First-principles data

formula, space group, system, functional, result, experiment
AgAlS2, R3m, -, LDA, energy of formation -0.79 eV/atom, -
ZrScC4, P6/mmm, -, PBEsol, density of states within about 0.2 eV of the Fermi level 0.289 states/eV per atom; shear modulus (Hill average) 84.73 GPa; Young's modulus (Hill average) 229.8 GPa; elastic constant C11 372.7 GPa; elastic constant C12 267.9 GPa; elastic constant C13 208.6 GPa, -
Co4PdPt3, P-6m2, lattice parameters set to Co4Ni3Pd values, PBEsol, net moment 1.03 μB/atom, -
PtAgIr6, P4/mmm, -, PBEsol, energy of formation 0.29 eV/atom, -
TiVPd10, C2/m, -, PBEsol, volume 14.4 Å³/atom, -
SrYFe2O5, P4/mmm, -, LAK, net moment 0.99 μB/atom, -
ZrIrCo, Imma, -1.5% (010) biaxial strain, r²SCAN, longest distance from Co to its first shell of neighbours 2.496 Å; strain normal to the (010) plane 1.125 %, -
NiPtO4, P-3m1, "[0001] axis strained by -3%, remaining dimensions unchanged", HSE06, calculated smallest direct gap 1.576 eV; hole mass (harmonic mean over directions) 1.995 m_e, -
TeO2, C2/c, +1.5% shear strain between [100] and [010], rev-vdW-DF2, calculated smallest direct gap 3.318 eV, "unstrained TeO2 (alpha-TeO2 (paratellurite), P41212): smallest direct gap = 3.79 eV (powder, diffuse reflectance spectroscopy)"
CuAuIn3, P2/m, -, MACE-MPA-0 (machine-learned potential), volume 22.1 Å³/atom, -
Rb2TiWN4, I-4, +1% (001) biaxial strain, r²SCAN, mean electron mass 0.57 m_e, -
HgSbTe2, Amm2, -, mBEEF, energy of formation -0.03 eV/atom, -